rhombohedral GaP (gallium phosphide) [R$\bar{3}$m, rhombohedral] was studied in GFN1-xTB (tight binding), where its shear modulus (Hill average) equals 32.55 GPa, its Young's modulus (Hill average) equals 82.63 GPa, its elastic constant C11 equals 93.72 GPa, its elastic constant C12 equals 34.89 GPa, its elastic constant C13 equals 35.02 GPa and its elastic constant C33 equals 151.8 GPa. Experimentally, GaP (F-43m) has a shear modulus of 55.3 GPa (isotropic average of measured elastic constants) and a Young's modulus of 140 GPa. monoclinic InO$_7$ScSi$_2$ [C2/c, monoclinic] was studied in MACE-MPA-0 (machine-learned potential), where its shear modulus (Hill average) equals 65.21 GPa, its Young's modulus (Hill average) equals 170.8 GPa, its highest zone-centre vibration of the computed cell equals 1090 cm⁻¹, its energy relative to the C2 order equals -2.491 meV/atom, its Poisson's ratio (Hill average) equals 0.310 and its longitudinal speed of sound in a polycrystal equals 7.626 km/s. Within EAM (force field), dhcp Al [P6$_3$/mmc, hexagonal] (starting from the P63/mmc structure) is found to have a shear modulus (Hill average) of 26.01 GPa, a Young's modulus (Hill average) of 69.66 GPa, an elastic constant C11 of 130.0 GPa, an elastic constant C12 of 61.44 GPa, an elastic constant C13 of 48.66 GPa and an elastic constant C33 of 88.26 GPa. As measured, Al (Fm-3m) has a Young's modulus of 70 GPa (thin rod). As measured, Al (fcc, Fm-3m) has a shear modulus of 27 GPa. hexagonal TiMoSi (titanium molybdenum silicide) [P$\bar{6}$2m, hexagonal] was studied in PET-OMat-S (machine-learned potential), where its shear modulus (Hill average) equals 83.37 GPa, its Young's modulus (Hill average) equals 217.4 GPa, its elastic constant C11 equals 312.3 GPa, its elastic constant C12 equals 143.8 GPa, its elastic constant C13 equals 130.1 GPa and its elastic constant C33 equals 243.8 GPa. trigonal S$_3$SeZr$_2$ [P3m1, trigonal] was studied in MACE-MPA-0+D3(BJ) (machine-learned potential), where its shear modulus (Hill average) equals 19.88 GPa, its Young's modulus (Hill average) equals 51.38 GPa, its elastic constant C11 equals 133.3 GPa, its elastic constant C12 equals 26.91 GPa, its elastic constant C13 equals 11.47 GPa and its elastic constant C33 equals 49.89 GPa. Within MACE-MPA-0 (machine-learned potential), cubic ScAs (scandium arsenide) [Fm$\bar{3}$m, cubic] (at the lattice parameters of ScSb) is found to have a shear modulus (Hill average) of 23.18 GPa, a Young's modulus (Hill average) of 55.94 GPa, an elastic constant C11 of 44.91 GPa, an elastic constant C12 of 25.26 GPa, an elastic constant C44 of 40.66 GPa and a Poisson's ratio (Hill average) of 0.207. Within EAM (force field), PtPdNi2 [R3m] is found to have a shear modulus (Hill average) of 58.13 GPa, a Young's modulus (Hill average) of 158.0 GPa, an elastic constant C11 of 283.1 GPa, an elastic constant C12 of 153.8 GPa, an elastic constant C13 of 130.8 GPa and an elastic constant C33 of 286.6 GPa. Within MACE-MPA-0+D3(BJ) (machine-learned potential), rutile HfO$_2$ is found to have a shear modulus (Hill average) of 103.6 GPa, a Young's modulus (Hill average) of 268.3 GPa, an energy relative to the P21/c structure of 37.85 meV/atom, a Poisson's ratio (Hill average) of 0.295, a longitudinal speed of sound in a polycrystal of 6.201 km/s and a transverse speed of sound in a polycrystal of 3.343 km/s. Experiment gives HfO2 (P21/c) a shear modulus of 109.2 GPa (powder, sonic resonance at room temperature). Experiment gives HfO2 (monoclinic, P21/c) a Young's modulus of 240 GPa (298 K). Experiment gives HfO2 (phase not stated) a Poisson's ratio of 0.2. CoNi2B3 [Cmcm] was studied in PET-OMat-S (machine-learned potential), where its shear modulus (Hill average) equals 115.3 GPa, its Young's modulus (Hill average) equals 302.8 GPa, its energy relative to the Amm2 order equals -1.437 meV/atom, its Poisson's ratio (Hill average) equals 0.313, its longitudinal speed of sound in a polycrystal equals 7.632 km/s and its transverse speed of sound in a polycrystal equals 3.983 km/s. orthorhombic TaMo$_3$C$_4$ (tantalum molybdenum carbide) [Cmmm, orthorhombic] was studied in PET-OMAD-S (machine-learned potential), where its shear modulus (Hill average) equals 136.2 GPa and its Young's modulus (Hill average) equals 358.4 GPa. Within PET-OMat-S (machine-learned potential), MoCo3 [Pm-3m] is found to have a shear modulus (Hill average) of 120.0 GPa, a Young's modulus (Hill average) of 308.4 GPa, an elastic constant C11 of 346.6 GPa, an elastic constant C12 of 185.4 GPa, an elastic constant C44 of 156.7 GPa and a Poisson's ratio (Hill average) of 0.285. Within PET-OMat-S (machine-learned potential), trigonal Co$_2$ZrSi$_6$ (cobalt zirconium silicide) [P$\bar{3}$m1, trigonal] is found to have a shear modulus (Hill average) of 61.05 GPa, a Young's modulus (Hill average) of 159.4 GPa, an elastic constant C11 of 207.7 GPa, an elastic constant C12 of 115.1 GPa, an elastic constant C13 of 83.81 GPa and an elastic constant C33 of 250.8 GPa. Within DFT (LDA), tetragonal TaF$_5$ (tantalum fluoride) [I4/m, tetragonal] is found to have a shear modulus (Hill average) of 29.05 GPa, a Young's modulus (Hill average) of 71.22 GPa, an elastic constant C11 of 38.80 GPa, an elastic constant C12 of 21.37 GPa and an elastic constant C13 of 10.92 GPa. Within PET-OMAD-S (machine-learned potential), 4H-Ge is found to have a shear modulus (Hill average) of 40.67 GPa, a Young's modulus (Hill average) of 100.2 GPa, an elastic constant C11 of 119.0 GPa, an elastic constant C12 of 37.38 GPa, an elastic constant C13 of 29.36 GPa and an elastic constant C33 of 131.1 GPa. Experiment gives Ge (Fd-3m) a shear modulus of 54.8 GPa and a Young's modulus of 141 GPa (single crystal). In3GaN2As2 [R3m] was studied in SevenNet-l3i5 (machine-learned potential), where its shear modulus (Hill average) equals 21.23 GPa, its Young's modulus (Hill average) equals 58.13 GPa, its elastic constant C11 equals 99.44 GPa, its elastic constant C12 equals 60.16 GPa, its elastic constant C13 equals 52.37 GPa and its elastic constant C33 equals 142.5 GPa. Within DFT-PBEsol, LuSc2F9 [Cmmm] is found to have a shear modulus (Hill average) of 39.30 GPa, a Young's modulus (Hill average) of 103.2 GPa, a Poisson's ratio (Hill average) of 0.312, a longitudinal speed of sound in a polycrystal of 6.420 km/s and a transverse speed of sound in a polycrystal of 3.355 km/s.